Simulation summary

crystal & symmetry & system & functional & remark & result & experiment \\
\hline
α-cristobalite SiO2(101) with 4.9 single silanols per nm² & - & C atom (in C5H9N2, which has no bond to the surface; bonded to H and 2 N) of reacted 1,3-dimethylimidazol-2-ylidene (turned into C5H9N2 (with H from the slab, with no bond to the surface)), coverage 0.61 per nm² & HSE06 ΔSCF on r2SCAN+rVV10 geometries & not checked against measurements; other products may be lower & core-level C 1s binding-energy shift (relative to C bonded to 2 N in gaseous IMe) 2.90 eV & - \\
baddeleyite-type HfO$_{2}$ & - & complex formed by an oxygen interstitial and a titanium dopant on a hafnium site (O$_{\mathrm{i}}$–Ti$_{\mathrm{Hf}}$), charge 0, at a 3-fold site of O, C1 symmetry, atom: the defect's O, with 1 O and 2 Hf as neighbours & DFT-r2SCAN & - & highest local vibrational mode (LVM) frequency with only this atom allowed to move 671 cm-1; ν̃_E (intermediate-stiffness axis, all other atoms fixed) 453 cm-1; lowest vibrational wavenumber from the single-atom partial Hessian (all other atoms frozen) 288 cm-1 & - \\
β-Si$_{3}$N$_{4}$(0001) surface with OH and NH densities of 6.0 and 6.0 nm⁻², respectively & - & reaction Ru(tmm)(CO)3 → Ru(tmm)(CO)2* + CO (Ru(tmm)(CO)3 = tricarbonyl(trimethylenemethane)ruthenium) at a full inhibitor layer of bis(dimethylamino)dimethylsilane (bound by SiMe2(NMe2)2 + H* → SiC4H12N* + C2H7N; 2.0 per nm²), less one molecule per cell,, 1.50 nm² cell & rev-vdW-DF2//r2SCAN+rVV10 & not checked against measurements; the reference layer relaxed to a lower form; the slab has a lower form & E$_{TS}$ relative to the separated reactants 1.08 eV; activation energy E$_{a}$ referenced to the adsorbed state 1.73 eV; change in transition-state energy due to the inhibitor (inhibited − uninhibited, most favorable site on each) -0.14 eV; reaction energy from the separated reactants to the adsorbed products 0.82 eV; energy of the separated products relative to the separated reactants 0.83 eV & - \\
GaN with 8.33% cation-site Lu doping in the layered-hexagonal (h-BN-type) phase, layers held planar & - & stress-free, one quasi-random Ga44Lu4N48 cell & r2SCAN+rVV10 & - & V per cation 22.84 Å³; c-to-a ratio 1.396 & - \\
CH$_{3}$CH$_{2}$CH$_{2}$C* on Ni(111) & - & - & RPBE//rev-vdW-DF2 & the same calculation in rev-vdW-DF2 missed its lab check & E$_{f}$ (vs. CH$_{4}$(g), H$_{2}$(g)) 3.65 eV & - \\
zinc blende InAs & - & tellurium dopant on an arsenic site (TeAs), charge +1, no free-carrier scattering, 1e20 defects/cm³ & r2SCAN + T-matrix and Boltzmann transport & this method missed its lab check on dopants that give free carriers; the host's gap nearly or wholly closes in this functional & lattice thermal conductivity at 300 K with defect scattering from the mass difference only 21.3 W/(m·K) & - \\
2H-MoSe$_{2}$ & P6$_{3}$/mmc & aluminum dopant on a molybdenum site (AlMo) & DD-RSH-CAM & this method missed its lab check & acceptor level (0/−1) above E$_{v}$ 0.51 eV; acceptor level (0/−1) below E$_{c}$ 0.87 eV; double acceptor level (−1/−2) above E$_{v}$ 0.92 eV; double acceptor level (−1/−2) below E$_{c}$ 0.46 eV & - \\
SiH$_{3}$(a) → SiH$_{2}$(a) + H(a) on the Cu(111) facet & - & - & harmonic transition-state theory on optB88-vdW//rev-vdW-DF2 & the same calculation in rev-vdW-DF2 missed its lab check on barriers & log10 of the forward rate constant in s⁻¹ at 200 °C 8.1; log10 of the forward rate constant in s⁻¹ at 300 °C 8.8; log10 of the forward rate constant in s⁻¹ at 400 °C 9.4; log10(k$_{rev}$/s⁻¹) at 300 °C, per site at unit coverages 10.8 & - \\
LaPt2Si2 & P4/nmm & - & DFT-r2SCAN & - & unit cell dimension a 4.303 angstrom; c lattice constant 9.879 angstrom & a = 4.291, c = 9.836 Å (polycrystal, 295 K, powder X-ray diffraction) \\
a-HfO$_{2}$/a-InGaZnO$_{4}$ stack & - & Hf atom (bonded to 6 O at 1.98 to 2.43 Å and 1 F at 2.29 Å; bonded to the added F; 2.2 Å into the amorphous HfO2 from the interface) at an O vacancy with added 2 F (charge 0; 0.8 Å into the amorphous HfO2 from the interface) in a stack & PBEsol ΔSCF on HSE06 geometries & atoms' shifts narrowly missed their lab check; one small model of the interface; includes a wider rearrangement of the stack; atoms move off their sites; the frozen core made Hf's shifts 21% too large in test molecules & change in the same atom's Hf 4f binding energy on introducing the defect -0.13 eV; initial-state Hf 4f binding energy shift relative to the same atom in the defect-free structure -0.20 eV; final-state component of the Hf 4f CLS vs. the same atom in the defect-free cell 0.07 eV & - \\
rutile GeO$_{2}$ & - & complex formed by a hydrogen interstitial defect and a nitrogen dopant on an oxygen site (H$_{\mathrm{i}}$–N$_{\mathrm{O}}$), charge +1, spin 1/2, about Cs symmetry, nucleus: O with 3 Ge at 1.89 to 1.91 Å, 2.66 Å from the atom with the most spin, mean of 2 alike & r2SCAN on HSE06 geometries & in a test radical the isotropic part was over 25% off the all-electron value & isotropic ¹⁷O HFCC -7.25 MHz; ¹⁷O anisotropic HFCC A$_{aniso}$ (A∥ = A$_{iso}$ + 2A_aniso) -4.33 MHz & - \\
non-crystalline InGaZnO$_{4}$ formed by cooling at 3 kelvin per picosecond & - & O atom (bonded to 1 Ga and 2 Zn at 1.83 to 1.95 Å) (the higher in coupling of 2 such), defect-free, quenched sample 2 & r2SCAN with semicore states & such values missed their lab check; a learned potential made the glass & ¹⁷O quadrupole coupling constant (C_Q) 4.90 MHz & - \\
Mo & Im$\bar{3}$m & unsupported (110) film with a thickness of 1.12 nm, made, 5 atomic layers, with 7.1 H atoms/nm² adsorbed in an ordered layer on the top face, 300 K, current along [1-1-1], by projection on atomic spheres & DFT-r2SCAN & - & proportion of the total ballistic conductance G$_{bal}$ in the hydrogen adlayer 0.2 %; relative contribution of atomic layer 1 from the top to the ballistic conductance 27.5 %; relative contribution of atomic layer 2 from the top to the ballistic conductance 14.3 %; relative contribution of atomic layer 3 from the top to the ballistic conductance 15.9 %; relative contribution of atomic layer 4 from the top to the ballistic conductance 13.9 %; relative contribution of atomic layer 5 from the top to the ballistic conductance 28.3 % & - \\
Mo3 adsorbed on single-layer 1T-HfS$_{2}$ & - & lowest heaped or upright form & r2SCAN+rVV10 & - & shortest intracluster Mo–Mo distance 2.29 angstrom; d$_{min}$ to surface S 2.32 angstrom; Bader net charge on the supported cluster (positive = electron-deficient) 1.32 e; net spin magnetisation of the cluster by Hirshfeld partitioning 0.3 μ_B; E$_{adh}$ (vs. isolated cluster at its as-adsorbed geometry, positive if bound) 5.51 eV & - \\
the gas-phase dissociative electron attachment e⁻ + SiHClBrI → SiHClBr + I⁻ & - & - & ωB97M-V//ωB97X-D3(BJ) & not checked against measurements & thermodynamic threshold energy at 0 K 0.15 eV & - \\
B-Ta$_{2}$O$_{5}$ & C2/c & erbium dopant on a tantalum site (ErTa) & DFT-HSE06 & the host's gap is unsure; 4f levels left out & transition level (0/−2) above E$_{v}$ 1.16 eV; transition level (0/−2) below E$_{c}$ 3.60 eV & - \\
amorphous InZnO_x (In/Zn = 1/1) & - & O atom (bonded to 1 In and 3 Zn; 3.27 Å from the defect) at an O vacancy (charge 0; the missing O was bonded to 1 In and 3 Zn; nearest metals Zn at 1.4 Å, Zn at 1.8 Å, Zn at 1.9 Å, In at 2.3 Å and Zn at 3.0 Å) & HSE06 on r2SCAN geometries & such values missed their lab check; a learned potential made the glass & ¹⁷O quadrupole coupling constant (C_Q) -2.39 MHz & - \\
the reaction RuCp2* → Ru(cyclo[CCHCHCHCH])(Cp)* + H* on Ru(0001) precovered with 1.3 (Cp) per nm² & - & 1.59 nm² cell & optB88-vdW//rev-vdW-DF2 & the same calculation in rev-vdW-DF2 missed its lab check on clean surfaces' barriers; it binds differently on the clean surface & ΔΔE_TS (covered − clean, each vs. gas phase) 0.21 eV & - \\
amorphous InGaZnO_x (In/Ga/Zn molar ratio 2/1/1) & - & In atom (bonded to 5 O; to 6 O without the defect; 2.55 Å from the defect) at interstitial H (charge -1; as a hydroxyl; nearest metals In at 2.6 Å, In at 2.6 Å, Ga at 2.6 Å, In at 3.0 Å and In at 3.1 Å) & HSE06 on r2SCAN geometries & such values missed their lab check, which had only other elements; a learned potential made the glass; it may ionize in a larger cell; metals trap two of the electrons, and in HSE06 such forms are almost never as stable as charge +1; includes a lasting rearrangement of the glass & quadrupole coupling constant C_Q of ¹¹⁵In -208 MHz & - \\
YSi & Cmcm & silicon interstitial (Si$_{\mathrm{i}}$) & DFT-r2SCAN & not checked against measurements; a lower path may exist & activation volume of migration along the b axis 4.5 Å³; ν$_{0}$ (Vineyard), b-axis hop 7.6 THz; modulus of the imaginary phonon frequency at the saddle-point configuration, jump along [010] 3.8 THz & - \\
Si & Fd$\bar{3}$m & in uniaxial strain normal to (110), lateral lattice held & DFT-PBEsol & - & true tensile stress at 1.2% strain 2.13 GPa; true tensile stress at 3% strain 5.09 GPa; true tensile stress at 6% strain 9.50 GPa; true tensile stress at 9% strain 13.1 GPa; true tensile stress at 12% strain 16.1 GPa; true tensile stress at 15% strain 18.4 GPa & - \\
(111) surface of iridium with 25% of its fcc hollows occupied by oxygen in a 2×2 superstructure & - & N atom (bonded to 2 C and Ti, and to Ir of the surface; one of 2 alike) of intact adsorbed Ti(NMe2)4, coverage 0.98 per nm² & RPBE ΔSCF on r2SCAN+rVV10 geometries & not checked against measurements; partly dissociated, with a bond stretched by over 18% & N 1s binding energy shift with respect to N bound to 2 C and one Ti in gas-phase TDMAT (work function of the adsorbate-free surface added) 0.48 eV & - \\
titanium cluster (n = 6) on a bare GaN(10$\bar{1}$0) substrate & - & lowest form found, unreacted with the surface & r2SCAN+rVV10 & this method missed its lab check; a larger cell may hold a lower, longer shape; rests on an intact structure that is metastable against reacting with the surface & island binding energy per atom with respect to well-separated adatoms (> 0 if bound) -0.02 eV; E_(N−1) + E$_{1}$ − E$_{N}$ (adsorbed clusters and isolated adatom) 0.17 eV; energy per metal atom referenced to the bulk phase of the metal 0.50 eV; per-atom atomisation energy of the adsorbed cluster into gas-phase atoms, leaving the clean slab 4.37 eV; splitting energy into 4-atom + 2-atom adsorbed clusters -0.42 eV; splitting energy into 3-atom + 3-atom adsorbed clusters -0.69 eV & - \\
Al$_{2}$O$_{3}$(0001) (α phase, clean surface) & - & F atom (in F4Mo; bonded to Mo, and to Al of the surface) of reacted MoF6 (split into F4Mo (on Al and O) and 2 × F (on Al)), coverage 0.73 per nm² & r2SCAN ΔSCF on r2SCAN+rVV10 geometries & not checked against measurements; other products may be lower & ΔE$_{B}$(F 1s) relative to Mo-bonded F in MoF$_{6}$ gas -2.06 eV; F 1s CLS in the initial-state approximation, relative to F bonded to Mo in isolated MoF$_{6}$ molecules -1.68 eV; final-state contribution to the F 1s core-level shift relative to F bonded to Mo in gas-phase MoF$_{6}$ -0.38 eV & - \\
monoclinic ZrO2 & P21/c & interstitial C, charge -1, spin 1/2, about C1 symmetry, nucleus: O with 4 Zr at 2.16 to 2.31 Å, 2.69 Å from the atom with the most spin & PBEsol on HSE06 geometries & this charge is never the stable one & isotropic ¹⁷O HFCC -15.8 MHz; ¹⁷O anisotropic HFCC A$_{aniso}$ (A∥ = A$_{iso}$ + 2A_aniso) -6.13 MHz; electric quadrupole interaction constant eQV_zz/h of O-17 0.78 MHz; net spin within the atom's Voronoi cell 0.045 electrons & - \\
clean TiN(100) & - & trimethylaluminium adsorbed, 1.16 nm² cell, gas at 10 Pa & transition-state theory on r2SCAN+rVV10 & not checked against measurements & log10 of the equilibrium site occupancy (fraction of sites) by the intact molecule at 250 °C, neglecting reactions 0.0 & - \\
aqueous reaction in which water, with the aid of NH$_{3}$, breaks the Si-Br bond on post-halogen-etch silicon (modeled as the cluster Si(SiH$_{3}$)$_{3}$-Br) & - & 3 further explicit waters, etchant at 1 mol/L, direct path with no adduct & r2SCAN-D4/SMD//B3LYP-D4 & this method missed its lab check; rough, as its top isn't a saddle & ΔG‡(25 °C, largest rise from reactants or any earlier minimum) 31.3 kJ mol⁻¹; log10 of the reaction rate per bond in 1/s from the Eyring equation at 25 °C with 1 M etchant 7.3 & - \\
hexagonal La$_{2}$O$_{3}$ & P$\bar{3}$m1 & silver dopant on a lanthanum site (AgLa) & DD-RSH-CAM & - & nearest-neighbor Ag-O distance (charge state -4) 2.87 angstrom; magnitude of the Ag displacement from its lattice site for defect charge -4 0.53 angstrom & - \\
zinc blende GaAs & F$\bar{4}$3m & antimony dopant on a gallium site (SbGa), charge +1, 1 unpaired electron, no free-carrier scattering, 1e20 defects/cm³ & PBEsol (partly with r2SCAN force constants) + T-matrix and Boltzmann transport & the same calculation in r2SCAN missed its lab check on dopants that give free carriers; the defect's scattering is probably a little low; leaves out scattering by the defect's spin or reorientation; from a small supercell, whose images affect the defect strongly & ⟨τ$_{ph}$-def⁻¹⟩ at 0.5 THz 0.19 ns⁻¹; ⟨τ$_{ph}$-def⁻¹⟩ at 1 THz 7.0 ns⁻¹; ⟨τ$_{ph}$-def⁻¹⟩ at 1.5 THz 140 ns⁻¹; ⟨τ$_{ph}$-def⁻¹⟩ at 2 THz 62 ns⁻¹; ⟨τ$_{ph}$-def⁻¹⟩ at 3 THz 40 ns⁻¹; ⟨τ$_{ph}$-def⁻¹⟩ at 4 THz 14 ns⁻¹ & - \\
reaction CoCl* → Co* + Cl* on Co/Si-terminated CoSi(100) precovered with 15.4 Si per nm² & - & 1.17 nm² cell & rev-vdW-DF2 & this method puts whole depositions too far uphill; the surface itself rearranges; the layer rearranges into a higher form than its reference, and a lower one may exist & ΔE$_{r}$ (each adsorbed species calculated separately) -1.23 eV & - \\
TiF3 adsorbed on Si-terminated C54-TiSi2(111) precovered with 8.8 Si per nm² & - & 1.36 nm² cell & r2SCAN+rVV10//rev-vdW-DF2 & the same calculation in rev-vdW-DF2 missed its lab check on clean surfaces & surface binding energy of the adsorbate, E$_{b}$ (negative if bound) -1.68 eV; change in E$_{ads}$ with respect to the pristine surface (positive = less strongly bound) 0.10 eV & - \\
bare W(110) & - & (cyclopentadienyl)tris(dimethylamido)hafnium adsorbed on a full inhibitor layer of butylamine (bound by BuNH2 → C4H10N* + ½ H2; 6.1 per nm²), less one molecule per cell,, 1.48 nm² cell & transition-state theory on optB88-vdW//r2SCAN+rVV10 & not checked against measurements; with estimated vibrations & log10 of the molecular desorption rate constant in s⁻¹ at 150 °C 9.1; log10 of the molecular desorption rate constant in s⁻¹ at 250 °C 11.0; log10 of the molecular desorption rate constant in s⁻¹ at 350 °C 12.3 & - \\